1. Sb2OSSe (space group C2/m), neutral Se on the Sb site (3-fold site), 30-atom simulation cell: HSE06+D3(BJ) calculated width of the largest electronic gap close to EF 0.893 eV, calculated HOMO-LUMO energy gap ΔEHL 0.000 eV
2. GeAs2Te4 (space group R-3m), Ti at the Ge position, substituted fraction x = 1/4: TPSSh (remark: doubtful: the moment doesn't fit the electron count, so bands are partly filled on this k-mesh) calculated width of the largest electronic gap close to EF 0.277 eV, calculated HOMO-LUMO energy gap ΔEHL 0.000 eV, cell spin magnetic moment 1.5 μB, maximum local spin moment 1.050 μB
3. niobium pentaiodide (NbI5) (space group P21/c): rVV10 calculated width of the largest electronic gap close to EF 0.604 eV, calculated HOMO-LUMO energy gap ΔEHL 0.604 eV; vs expt.: NbI5 (phase not stated): band gap 1.0 eV
4. ordered HfSnS3.5Se0.5 (space group P3m1), neutral missing Sn atom (next to 3 S and 3 Se), 36-atom simulation cell: DFT (LDA) calculated width of the largest electronic gap close to EF 0.370 eV, calculated HOMO-LUMO energy gap ΔEHL 0.370 eV
5. Ba2SiO4 (space group P21/m), B substituting for Si, 1 in 8: DD-r2SCANH (remark: doubtful) calculated width of the largest electronic gap close to EF 4.126 eV
6. K3GeSe3 (space group C2/m), neutral missing Se atom (7-fold site), 28-atom simulation cell: SG4 calculated width of the largest electronic gap close to EF 1.427 eV, calculated HOMO-LUMO energy gap ΔEHL 1.427 eV
7. CsMgH3 (space group R-3m), Ca substituting for Mg (site 1 of 2), 16.7% Ca: M11 (remark: doubtful: differences from other cells or methods may come from unequal k-meshes, smearings or other settings) calculated width of the largest electronic gap close to EF 9.010 eV, calculated HOMO-LUMO energy gap ΔEHL 9.010 eV
8. thallium hexafluorogermanate (Tl2GeF6) (space group Fm-3m), Cl at the F position, substituted fraction x = 1/24: GW (G0W0@r2SCAN) calculated width of the largest electronic gap close to EF 7.215 eV, calculated HOMO-LUMO energy gap ΔEHL 7.215 eV
9. Ca3BSbO3 (space group P63/mmc), P at the O position, substituted fraction x = 1/18: DD-RSH-CAM calculated width of the largest electronic gap close to EF 2.018 eV, cell spin magnetic moment 1 μB, maximum local spin moment 0.230 μB
10. Ga2AlN3 (space group Cc), C at the N position (site 2 of 3), substituted fraction x = 1/24: hybrid DFT (HSE06) calculated width of the largest electronic gap close to EF 2.269 eV, calculated HOMO-LUMO energy gap ΔEHL 1.109 eV, cell spin magnetic moment 1 μB, maximum local spin moment 0.444 μB; vs expt.: Ga2AlN3 (alloy, P63mc): band gap 4.09 eV (film, photoluminescence peak)
11. Mg2Al2S2Se3, sheet: hybrid DFT (HSE06) calculated width of the largest electronic gap close to EF 2.489 eV, calculated HOMO-LUMO energy gap ΔEHL 2.489 eV
12. cotunnite HfO2 (space group Pnma): evGW0@r2SCAN calculated width of the largest electronic gap close to EF 4.990 eV, calculated HOMO-LUMO energy gap ΔEHL 4.990 eV; vs expt.: HfO2 (phase not stated): band gap 5.5 eV (bulk)